Computed values

We ran r2SCAN on V$_6$Sr$_2$BaO$_{15}$ (C2) and found that its magnetic moment per atom is 0.00 μ_B/atom.
When Ni$_2$YF$_8$ (I$\bar{4}$2m) is calculated with r2SCAN, the magnetic moment per atom is 0.46 μ_B/atom.
When Al$_2$Pt$_2$Gd$_3$ (Pbcm) is calculated with PBE+U, the magnetic moment per atom is 3.25 μ_B/atom.
We ran r2SCAN on NiCo$_2$Cs$_3$F$_9$ (Cm) and found that its magnetic moment per atom is 0.13 μ_B/atom.
We ran PBE on Cr$_2$YGe (Ama2) and found that its magnetic moment per atom is 0.00 μ_B/atom.
When L12 Fe$_3$Pt is calculated with PBEsol, the magnetic moment per atom is 2.08 μ_B/atom. When it is measured, the saturation moment per atom is 2.15 μB.
We ran PBE on Ni$_2$Co$_3$Fe$_2$ (I4mm) (under uniaxial strain of +3.6% in the [110] direction, other dimensions fixed) and found that its magnetic moment per atom is 1.64 μ_B/atom.
When AlRuLa$_2$O$_6$ (I4/m) is calculated with MS2, the magnetic moment per atom is 0.10 μ_B/atom.